Simulation summary

crystal	space group	system	method	remark	result	expt.
FeSi-type RuSi	-	-	MPB, on r²SCAN with the gap of HSE06	the shortest wavelength that was tried	shortest wavelength at which a waveguide's dispersion is anomalous 1850 nm	-
Tl$_{2}$CdGeTe$_{4}$	I-42m	-	HSEsol	-	volume 30.9 Å³ per atom	volume 31.08 Å³/atom (175 K, diffraction)
ZnCrTi(PO4)3	R3c	-	r²SCAN+U	the magnetic order is undecided	largest atomic moment 2.38 μB; magnetisation 0.16 T; lead of parallel spins over the best other order 0.0 meV per magnetic atom	-
La$_{4}$Ti$_{5}$Si$_{4}$O$_{22}$	C2/m	-	r²SCAN	the magnetic order is undecided	largest atomic moment 0.68 μB; magnetisation 0.00 T; lead of parallel spins over the best other order -13 meV per magnetic atom	-
KSrNb2O6	P4/mmm	-	r²SCAN, from the Fermi surface	-	mean plasma frequency 3.71 eV	-
SrIn$_{2}$Bi$_{2}$	P6$_{3}$/mmc	-	Meep, on r²SCAN+rVV10	-	contrast of the mask's dense lines 93.2 %; mask's difference in best focus between two pitches 16.9 nm	-
Ca$_{2}$Ni$_{3}$Si$_{5}$	Ibam	-	r²SCAN	-	density 4.35 g/cm³; energy above competing phases -1 meV/atom; cohesive energy 4.74 eV/atom; states at Fermi level 0.33 per eV per atom	-
Tb$_{3}$Cu$_{4}$Sn$_{2}$Ge$_{2}$	Immm	pair: Ge Sn	PET-OMat scaled to r²SCAN, in a cluster expansion on structures that the potential relaxed and DFT didn't	or higher	temperature of full disorder by a learned potential's cluster expansion, scaled to DFT 4000 K	-
GeS$_{2}$	Fdd2	temperature: 300, mass of: S, mass: 79.0	Boltzmann equation in r²SCAN, with S's mass set to 79	-	mean lattice thermal conductivity at 300 K by the Boltzmann equation in r2SCAN, with one element's mass changed 0.74 W/(m K); lattice thermal conductivity in its best direction at 300 K by the Boltzmann equation in r2SCAN, with one element's mass changed 1.00 W/(m K); lattice thermal conductivity in its worst direction at 300 K by the Boltzmann equation in r2SCAN, with one element's mass changed 0.45 W/(m K); ratio of the best direction's lattice thermal conductivity to the worst's at 300 K by the Boltzmann equation in r2SCAN, with one element's mass changed 2.23; mean lattice thermal conductivity with one isotope of each element at 300 K by the Boltzmann equation in r2SCAN, with one element's mass changed 0.75 W/(m K); mean width of the phonons, as a share of their frequency, at 300 K by the Boltzmann equation in r2SCAN, with one element's mass changed 2.90 %	-
ScIn	P4/mmm	-	r²SCAN, from the optical spectrum	-	plasma energy of the free electrons 4.05 eV	-
NaNi$_{2}$IO$_{6}$(0001) slab	R-3	-	r²SCAN+U	-	surface energy 0.38 J/m²	-
Au$_{4}$InSb$_{3}$	P-6m2	-	r²SCAN+rVV10, for the best-conducting or the mean polarisation	-	energy of the lowest plasmon for the best-conducting or the mean polarisation 11.72 eV	-
TaRu$_{7}$	P-6m2	-	the bands' velocities (r²SCAN, with PBEsol's spin-orbit correction)	-	plasma energy in r2SCAN 5.70 eV	-
LaIr$_{2}$Ge$_{2}$	P4/nmm	-	r²SCAN	-	volume 18.7 Å³ per atom	-
AgCuInGaTe$_{4}$	I-4	-	r²SCAN+rVV10	-	net magnetic moment 0.00 μB per atom	-
CsGdZnO$_{3}$	Cmcm	-	r²SCAN	-	formation energy -2.40 eV per atom	-
CdSn$_{2}$As$_{2}$	I4$_{1}$/amd	-	r²SCAN	-	shear modulus 20 GPa; Young's modulus 52 GPa	-
Mg$_{2}$SnGeN$_{4}$	Pmn2$_{1}$	-	r²SCAN	-	lattice thermal conductivity along a at 300 K by the Boltzmann equation in r2SCAN 58.89 W/(m K); lattice thermal conductivity along b at 300 K by the Boltzmann equation in r2SCAN 42.19 W/(m K); lattice thermal conductivity along c at 300 K by the Boltzmann equation in r2SCAN 54.83 W/(m K); free path beyond which half of the heat is carried at 300 K by the Boltzmann equation in r2SCAN 389.5 nm; mean lattice thermal conductivity with one isotope of each element at 300 K by the Boltzmann equation in r2SCAN 57.39 W/(m K); share of the heat-carrying phonons' scattering that is by four-phonon collisions at 300 K by the Boltzmann equation in r2SCAN 2.3 %	-
CdBeSe$_{2}$	I-42d	temperature: 300	derived from AMSET without the carriers' screening of phonons (r²SCAN's bands fitted to HSE06's, with spin-orbit coupling), and from the phonons' Boltzmann equation (r²SCAN+rVV10)	-	peak figure of merit with electrons at 600 K for the lattice scaled from 300 K 0.064	-
CdIn$_{4}$P$_{4}$S	R3m	temperature: 300, grain: 20, mass of: Cd, mass: 65.4	Boltzmann equation in PET-MAD, on a structure that the potential relaxed and DFT didn't, with Cd's mass set to 65.4	-	mean lattice thermal conductivity at 300 K by the Boltzmann equation in a learned potential, with one element's mass changed 26.39 W/(m K); lattice thermal conductivity in its best direction at 300 K by the Boltzmann equation in a learned potential, with one element's mass changed 28.53 W/(m K); lattice thermal conductivity in its worst direction at 300 K by the Boltzmann equation in a learned potential, with one element's mass changed 22.10 W/(m K); ratio of the best direction's lattice thermal conductivity to the worst's at 300 K by the Boltzmann equation in a learned potential, with one element's mass changed 1.29; mean lattice thermal conductivity with one isotope of each element at 300 K by the Boltzmann equation in a learned potential, with one element's mass changed 26.67 W/(m K); mean width of the phonons, as a share of their frequency, at 300 K by the Boltzmann equation in a learned potential, with one element's mass changed 0.94 %	-
cubic BaSnO3	Pm-3m	-	AMSET without the carriers' screening of phonons (r²SCAN's bands fitted to HSE06's, with spin-orbit coupling)	-	share of polar phonons in the pure crystal's scattering of holes at 900 K 98 %; ratio of the best axis's peak power factor with holes at 900 K by AMSET to the worst axis's at that doping 1.0; peak power factor with holes at 900 K by AMSET along the best axis 6.3 μW/(cm K²); conductivity with 10¹⁹ holes per cm³ at 900 K by AMSET 1 S/cm; mobility with 10¹⁹ holes per cm³ at 900 K by AMSET 1 cm²/(V s)	-
alpha-SrGeO$_{3}$	-	-	r²SCAN with independent particles and HSE06's gap, where absorption reaches 1 per μm	by direct transitions alone, 0.25 eV above the indirect gap	photon energy at which absorption reaches 1 per μm 5.57 eV	-
CaBe2Ge2-type GdIr$_{2}$Si$_{2}$	-	-	r²SCAN+rVV10	-	largest atomic moment 7.09 μB; magnetisation 0.00 T; size of the spin polarisation at Fermi level 0.00 %; lead of parallel spins over the best other order -9 meV per magnetic atom	-
Fe2Zn	P-3m1	(10-11) surface	r²SCAN+rVV10	-	surface energy 2.33 J/m²	-